{"compound": "H7IrMg2", "space_group": "No. 225", "method": "r2SCAN meta-GGA", "net moment [μB per atom]": 0.00}
{"compound": "O3ScY", "space_group": "No. 161", "method": "PBEsol, harmonic", "lowest optical phonon at Γ (negative if imaginary) by PBEsol [cm⁻¹]": 166, "highest phonon at Γ without the LO shift by PBEsol [cm⁻¹]": 640, "lowest phonon among the waves that double the cell (negative if imaginary) by PBEsol [cm⁻¹]": 98, "most imaginary phonon (negative, or 0 if there is none) by PBEsol [cm⁻¹]": 0, "top of the phonon spectrum by PBEsol [cm⁻¹]": 669, "mean phonon frequency by PBEsol [cm⁻¹]": 336}
{"compound": "AgK3O2", "space_group": "No. 132", "method": "HSE06 hybrid DFT", "calculated least direct gap [eV]": 2.95}
{"compound": "As2LaPd2", "space_group": "No. 129", "method": "r2SCAN meta-GGA", "energy of formation [eV per atom]": -1.01}
{"compound": "Fe3Ir3Ga2", "space_group": "P-4m2", "system": "u: 6.0, double counting: fixed, kelvin: 600", "method": "PBEsol+DMFT at 600 K with U = 6 eV and a fixed double counting", "magnetic ions' share of the states at the poorer edge of the gap by DMFT, taken as 0 if there is no gap or a wide band sets it [%]": 0.0}
{"compound": "Ba3Ge7S17", "space_group": "No. 1", "method": "HSEsol", "volume [Å³ per atom]": 24.6}
{"compound": "Cl7CsMo2", "space_group": "No. 11", "method": "r2SCAN meta-GGA", "largest atomic moment [μB]": 1.97, "magnetisation [T]": 0.24}
{"compound": "LiMg3Mn2Te6", "space_group": "No. 1", "method": "r2SCAN meta-GGA", "net moment [μB per atom]": 0.00}
{"compound": "scheelite-type F4GdLi", "method": "r2SCAN meta-GGA", "net moment [μB per atom]": 0.00}
{"compound": "Ge5Pt2Y3", "space_group": "No. 44", "method": "a learned potential, on a structure that the potential relaxed and DFT didn't", "volume by a learned potential, on a structure that it relaxed and DFT didn't [Å³ per atom]": 20.11, "formation energy by a learned potential, on a structure that it relaxed and DFT didn't [eV per atom]": -0.852, "energy above rivals by a learned potential, on a structure that it relaxed and DFT didn't [meV per atom]": 87}
{"compound": "As2CuY2", "space_group": "No. 194", "method": "r2SCAN meta-GGA", "density [g/cm³]": 6.19, "energy above competing phases [meV/atom]": 106, "cohesive energy [eV/atom]": 4.92, "states at Fermi level [per eV per atom]": 0.32}
{"compound": "B2Fe", "space_group": "No. 62", "method": "r2SCAN meta-GGA", "volume [Å³ per atom]": 7.1, "experiment": "B2Fe (P6/mmm): volume 8.12 Å³/atom (diffraction)"}
{"compound": "CaNiF5", "space_group": "C2/c", "method": "DFT (PBE)", "energy of formation [eV per atom]": -2.60}
{"compound": "AlFeRh2", "space_group": "No. 225", "method": "r2SCAN meta-GGA", "density [g/cm³]": 8.99, "energy above competing phases [meV/atom]": -14, "cohesive energy [eV/atom]": 5.51, "states at Fermi level [per eV per atom]": 0.95}
{"compound": "AlBaSn", "space_group": "No. 194", "method": "r2SCAN meta-GGA", "shear modulus [GPa]": 29.5, "Young's modulus [GPa]": 71}
{"compound": "InNi2Th2", "space_group": "No. 127", "method": "DFT (PBEsol)", "energy of formation [eV per atom]": -0.52}
{"compound": "Co2La", "space_group": "No. 191", "method": "DFT (PBE)", "largest atomic moment [μB]": 0.94, "magnetisation [T]": 0.00, "size of the spin polarisation at Fermi level [%]": 0.0, "lead of parallel spins over the best other order [meV per magnetic atom]": -3}
{"compound": "Co6Ga5Ge3", "space_group": "No. 160", "method": "r2SCAN meta-GGA", "net moment [μB per atom]": 0.00}
{"compound": "F2OPb2", "space_group": "No. 132", "method": "r²SCAN+rVV10", "volume [Å³ per atom]": 19.9, "experiment": "F2OPb2 (P42/nmc): volume 19.02 Å³/atom (diffraction)"}
{"compound": "MnS2", "space_group": "No. 58", "method": "DFT (PBE)", "largest atomic moment [μB]": 1.21, "magnetisation [T]": 0.00, "size of the spin polarisation at Fermi level [%]": 0.0, "lead of parallel spins over the best other order [meV per magnetic atom]": -29, "experiment": "MnS2 (pyrite, Pa-3): ordered moment 5 μB (for Mn)"}
{"compound": "Cl6CsTa", "space_group": "No. 216", "method": "r²SCAN+rVV10", "net moment [μB per atom]": 0.00}
{"compound": "V3O2(PO4)", "space_group": "P-1", "method": "r²SCAN+rVV10", "largest atomic moment [μB]": 1.87, "magnetisation [T]": 0.00, "size of the spin polarisation at Fermi level [%]": 0.0, "lead of parallel spins over the best other order [meV per magnetic atom]": -174}
{"compound": "Ge2O6Ti", "space_group": "No. 5", "method": "DFT (PBE)", "volume [Å³ per atom]": 16.1}
{"compound": "HfLuO6Ta", "space_group": "No. 7", "method": "r2SCAN meta-GGA", "net moment [μB per atom]": 0.00}
{"compound": "Be3P2", "space_group": "I-42d", "method": "r2SCAN meta-GGA", "density [g/cm³]": 2.25, "energy above competing phases [meV/atom]": -93, "cohesive energy [eV/atom]": 3.97, "experiment": "Be3P2 (bixbyite, Ia-3): density 2.26 g/cm³"}
{"compound": "LiO3Os", "space_group": "No. 155", "method": "r2SCAN meta-GGA", "volume [Å³ per atom]": 10.6}
{"compound": "CdTiO3", "space_group": "P21/c", "method": "r2SCAN meta-GGA", "density [g/cm³]": 6.01, "energy above competing phases [meV/atom]": 55, "cohesive energy [eV/atom]": 5.35, "experiment": "CdTiO3 (orthorhombic, Pnma): density 6.5 g/cm³ (298 K)"}
{"compound": "Na2NbO6Ru", "space_group": "No. 14", "method": "r²SCAN+rVV10", "volume [Å³ per atom]": 11.2}
{"compound": "AlB3O6", "space_group": "No. 14", "method": "r²SCAN+rVV10", "bulk modulus [GPa]": 76}
{"compound": "AgBr4Rb", "space_group": "No. 14", "method": "r²SCAN+rVV10", "net moment [μB per atom]": 0.00}
{"compound": "B4LaOs2W2", "space_group": "No. 81", "method": "DFT (PBE)", "net moment [μB per atom]": 0.00}
{"compound": "C2LaNaO6", "space_group": "No. 26", "method": "PBE0", "energy of formation [eV per atom]": -2.25}